First-principles data

Crystal & Symmetry & System & observed & Functional & Theoretical band gap [eV] \\
\hline
rock-salt SrSe & - & - & band gap = 3.81 eV (NaCl type, single crystal, 2 K, indirect, X conduction band to Gamma valence band) & GW (G0W0@LDA) & 3.4 \\
Hf2TiGeO8 & Cm, monoclinic & +1% biaxial strain parallel to (001), zero out-of-plane strain & - & GGA-PBEsol & 3.0 \\
TaWTi2Si4 & Pmm2, orthorhombic & biaxially strained by +2% in the (100) plane & - & GGA-PBEsol & 0.0 \\
Sc2Ni2SnS & R3m, rhombohedral & - & - & GGA-PBEsol & 0.0 \\
pyrite PtP2 & - & - & - & GGA-PBE & 1.1 \\
ScNbC2 & R-3m, rhombohedral & biaxially strained by +1% in the (0001) plane & - & GGA-PBEsol & 0.0 \\
zinc-blende AlP & F-43m, cubic & - & band gap = 2.4 eV (zincblende, indirect) & GW (G0W0@PBE) & 2.3 \\
InGa2N3 & P3m1 & - & - & r²SCAN & 0.7 \\
ordered CdSe0.25Te0.75 & R3m, rhombohedral & biaxially strained by +3% in the (10-10) plane & - & PBE0 & 1.4 \\
AgAlS2 & I-42d, tetragonal & with the lattice vectors of AgAlSe2 & AgAlS2 (I-42d): band gap = 3.19 eV (the energy of the direct band-edge exciton, at 300 K, by thermoreflectance spectroscopy, on a single crystal) & GGA-PBE & 1.4 \\
HfWO5 & Pmn21 & at 10 GPa & - & GGA-PBE & 0.8 \\
NaMgAs & P63/mmc & - & - & GW (G0W0@PBEsol) & 1.1 \\
Pd2Ni2SiGe3 & Pm, monoclinic & biaxially strained by +2% in the (001) plane & - & PW91 & 0.0 \\
PbHg4Se5 & I4/mmm & at 3 GPa & - & LDA & 0.0 \\
SbBiCl4I4 & Pmmm, orthorhombic & - & - & HSEsol & 0.0 \\
GeSi2O6 & C2, monoclinic & -1% uniaxial deformation along [100] & - & GGA-PBEsol & 4.3 \\